Simulation summary

Compound  Space group  System  Method  Remark  Average volume per atom [A^3/atom]  observed
Al4Te2SeS  P31m, no. 157  -  DFT-LDA  -  26.1  -
lithium vanadium oxide LiVO3  R-3, no. 148  -  DFT (PBEsol)  -  9.6  -
calcium titanium oxide CaTiO3  R3m, no. 160  -  BLYP  -  12.3  CaTiO3 (Pnma): volume 11.17 Å³/atom (298 K, diffraction)
Hf3Al3C5  P63/mmc  +1% biaxial strain in the (0001) plane  DFT (PBE)  -  12.2  -
Ni3Ag3Sn2 intermetallic  P-4m2, no. 115  biaxial ε∥ = -3%, (110) plane  DFT (PBE)  -  15.9  -
MoRu  P4/mmm  -  MACE-MPA-0 (machine-learned potential)  -  15.0  -
tantalum germanide TaGe  F-43m, no. 216  -  CHGNet 0.3.0 (machine-learned potential)  -  26.0  -
Ni3SeO6  R3, no. 146  -  SevenNet-0 (machine-learned potential)  not the ground state  10.1  -
KLaRu2O6  Amm2  +3.6% biaxial strain in the (001) plane  MACE-MPA-0 (machine-learned potential)  -  13.1  -
CdI2-type SnSe2  -  under uniaxial strain of +2.25% in the [11-20] direction  revPBE+D3(BJ)  -  25.0  unstrained SnSe2 (P-3m1): volume 25.74 Å³/atom (diffraction)
Bi2OS2  P4/nmm  -  r2SCAN+D3(BJ)  -  21.7  -
InGaPSb  Pmm2, no. 25  biaxial ε∥ = -0.8%, (001) plane  CHGNet 0.3.0 (machine-learned potential)  doubtful: it relaxed to a cell whose proportions differ from the given one's by over 8%  27.2  -